Computed values

Task: estimate the PBE+D3(BJ) result for NiBr₂ in R-3m, no. 166.
Answer: volume 23.1 Å3/atom
As measured, NiBr2 (R-3m) has a volume of 24.21 Å³/atom (diffraction).

Task: estimate the vdW-DF-cx result for NbTiO₄ in Cmmm, no. 65.
Answer: volume 11.1 Å3/atom

Task: estimate the CHGNet 0.3.0 (machine-learned potential) result for Zn₃S₂Se in Imm2, no. 44.
Answer: volume 21.2 Å3/atom

Q: What does DFT (PBEsol) give for Cd2PCl in P3m1?
A: The volume is 27.3 Å3/atom.

Q: What does PET-OMAD-S (machine-learned potential) give for Bi₃SbSe₃Te₃ in Cm, no. 8?
A: The volume is 30.3 Å3/atom.

Task: estimate the DFT (PBE) result for ordered Sn₀.₂₅Si₀.₂₅Ge₀.₅ in I-42d, no. 122.
Answer: volume 25.6 Å3/atom

Q: What does DFT (PBE) give for NbMnO₄ in I-4m2, no. 119?
A: The volume is 12.4 Å3/atom.

Task: estimate the DFT (PBEsol) result for InAgBr₄ in P2₁/c, no. 14.
Answer: volume 28.4 Å3/atom

Task: estimate the PET-OMat-S (machine-learned potential) result for NiCo₂Si₆ in P-3m1, no. 164.
Answer: volume 12.9 Å3/atom

Task: estimate the DFT (PBEsol) result for In in I-43d, no. 220.
Answer: volume 25.7 Å3/atom
Experimentally, In (I4/mmm) has a volume of 26.14 Å³/atom (diffraction).

Q: What does DFT (PBEsol) give for Cd2ZnTe3 in Cmc21?
A: The volume is 32.1 Å3/atom.

Task: estimate the PET-MAD-S 1.6 (machine-learned potential) result for ordered Sn₀.₅Ge₀.₂₅Si₁.₂₅C in Pm, no. 6.
Answer: volume 15.0 Å3/atom